DFT results

## S (sulfur) (space group C2/c), at a pressure of 1.5 GPa
r²SCAN+D3(BJ) results
volume: 22 Å³ per atom
measured: S (C2/c) at ambient pressure: volume = 24.55 Å³/atom (163 K, diffraction)

## ordered Sb2Se2Te0.5S0.5 (space group C2/m)
rev-vdW-DF2 results
energy of formation: -0.2 eV per atom

## Mo2N (space group I41/amd), +2.4% uniaxial strain along [110]
r2SCAN results
remark: doubtful: two programs disagree under PBEsol
extinction coefficient at 589 nm: 3.513
extinction coefficient at 193 nm: 2.483

## FeF4 (iron tetrafluoride) (space group I-42m)
r²SCAN+D3(BJ) results
largest spin moment on one atom: 3.089 μB

## YInCl6 (space group C2/c)
rev-vdW-DF2 results
hole mass (harmonic mean over directions): 1.502 m_e

## Ge2H8N2 (space group P21/c)
MS-PBEl results
mean electron mass: 0.68 electron masses

## HfCoGa5 (space group P4/mmm)
LDA results
energy of formation: -0.4 eV per atom

## HAlSeO5 (space group C2/c)
MACE-MPA-0 (machine-learned potential) results
volume: 11 Å³ per atom

## Fe2OsB3 (space group R32)
PBEsol results
energy of formation: -0.2 eV per atom

## CuZrP2 (space group P4/nmm), at a pressure of 3 GPa
r²SCAN+D3(BJ)-ATM results
volume: 15 Å³ per atom

## HfSnPt2S8 (space group P2/m), ε_biax = +2% in the (001) plane, all other strains zero
r²SCAN+rVV10 results
mean distance to the nearest neighbour: 2.485 Å
shortest distance from Hf to its first shell of neighbours: 2.547 Å
longest distance from Hf to its first shell of neighbours: 2.585 Å

## NbPt3 (space group Pmmn), +0.5% biaxial strain in the (001) plane
PBEsol results
density of states within about 0.2 eV of the Fermi level: 0.602 states/eV per atom
energy relative to the unstrained cell: 1.064 meV/atom
mean in-plane stress, positive in tension: 2.344 GPa